Computed values

Be2TiScSi2 (space group P-3m1), at 4 GPa; PBEsol; length of lattice vector a 3.751 Å; lattice constant c 6.325 Å; crystal density 3.599 g/cm^3; mean distance to the closest neighbouring atom 2.331 Å
C15b SnCu₄Mg; PBE; length of lattice vector a 7.095 Å; crystal density 7.386 g/cm^3; mean distance to the closest neighbouring atom 2.646 Å [experiment: a = 7.044 Å (cubic, ordered Cu2Mg (C15) type, X-ray diffraction)]
AgMgN (space group Pnma, orthorhombic), -1.6% uniaxial strain along [100]; PBEsol; length of lattice vector a 7.478 Å; lattice parameter b 3.598 Å; lattice constant c 5.742 Å; crystal density 6.285 g/cm^3; mean distance to the closest neighbouring atom 2.232 Å; shortest Mg–neighbor distance in the first coordination shell 2.186 Å
HfZr₃O₈ (space group Amm2, orthorhombic), -3% uniaxial strain along [100]; PBE; length of lattice vector a 3.507 Å; lattice parameter b 7.365 Å; lattice constant c 10.57 Å; crystal density 7.054 g/cm^3; mean distance to the closest neighbouring atom 2.062 Å; shortest Zr–neighbor distance in the first coordination shell 2.050 Å
BaVSe3 (space group P63/mmc), spins ferromagnetic; PBEsol; length of lattice vector a 6.866 Å; lattice constant c 5.843 Å; crystal density 5.920 g/cm^3; mean distance to the closest neighbouring atom 2.675 Å [experiment: BaVSe3 (P63/mmc): a = 6.999, c = 5.862 Å (295 K)]
Pt₃Rh₂Fe₂Ti (space group Ibam, orthorhombic); PBE; length of lattice vector a 5.444 Å; lattice parameter b 10.83 Å; lattice constant c 7.834 Å
VMoSSe₃ (space group P3m1, trigonal), +1% biaxial strain in the (0001) plane; PBE+D3(BJ); length of lattice vector a 3.281 Å; lattice constant c 12.26 Å; crystal density 6.042 g/cm^3; mean distance to the closest neighbouring atom 2.465 Å; shortest V–neighbor distance in the first coordination shell 2.352 Å; maximum first-shell bond length around vanadium 2.503 Å
YF₃ (space group Pnma, orthorhombic); PBE; length of lattice vector a 6.193 Å; lattice parameter b 6.921 Å; lattice constant c 4.821 Å; crystal density 4.689 g/cm^3; mean distance to the closest neighbouring atom 2.247 Å; shortest Y–neighbor distance in the first coordination shell 2.186 Å [experiment: a = 6.353, b = 6.85, c = 4.393 Å (diffraction, on the paper's own axes), density 5.069 g/cm³]